HSE06@PBE gives Zn3Se2Te (P63mc) a calculated band gap of 1.39 eV.
GGA-PBE predicts that ordered Sn0.25Si0.75O2 (C2/m) (-2% strain applied along the [010] axis) has a calculated band gap of 3.33 eV.
DFT-LDA predicts that ordered W0.5Mo0.5O3 (Cmcm) (-4.5% (001) biaxial strain) has a calculated band gap of 0.29 eV.
HSE03 gives Sc4AlN5 (Immm) (+3% biaxial strain in the (001) plane) a calculated band gap of 1.05 eV.
GFN1-xTB (tight binding) predicts that InB6N7 (Fmm2) has a calculated band gap of 2.10 eV.
In the lab, unstrained GaAs0.5P0.5 (alloy, F-43m) shows a band gap of 2.0 eV (300 K). GW (G0W0@PBE) gives CuAu-ordered GaAs0.5P0.5 (P-4m2) (+2% (001) biaxial strain) a calculated band gap of 0.97 eV.
GGA-PBE gives a sheet of TaWSe4 (uniaxial strain ε_yy = +2%, y in-plane and ⊥ shortest lattice vector) a calculated band gap of 0.00 eV.
DFT-LDA predicts that ordered InGa0.5Al0.5O3 (P-6m2) has a calculated band gap of 2.02 eV.
GGA-PBEsol gives Hf2VCN2 (Imm2) (-4.5% (010) biaxial strain) (remark: not the ground state; doubtful) a calculated band gap of 0.00 eV.
HSE06@PBE predicts that KLaHf2O6 (P4/mmm) has a calculated band gap of 5.24 eV.
Measurements on unstrained GaN (hexagonal, P63mc) find a band gap of 3.45 eV. GLLB-SC predicts that wurtzite GaN (P63mc) (+1.5% biaxial strain in the (0001) plane, other dimensions held) has a calculated band gap of 2.94 eV.
r2SCAN+D3(BJ) gives Ca2TiSiO6 (Fm-3m) (+4.5% (001) biaxial strain) a calculated band gap of 2.58 eV.
r²SCAN predicts that AlCoO3 (Pm-3m) has a calculated band gap of 0.00 eV.
WC predicts that ordered Hf0.25Zr0.75O2 (Pmmm) (at p = 3 GPa) has a calculated band gap of 3.32 eV.
Experimentally, PbS0.5Se0.5 (alloy, Fm-3m) at ambient pressure has a band gap of 0.33 eV (300 K). HSE predicts that ordered PbS0.5Se0.5 (R-3m) (at p = 1 GPa) has a calculated band gap of 0.65 eV.
PBE0@PBE gives PbGa2O4 (Cc) (+0.75% (001) biaxial strain) a calculated band gap of 5.46 eV.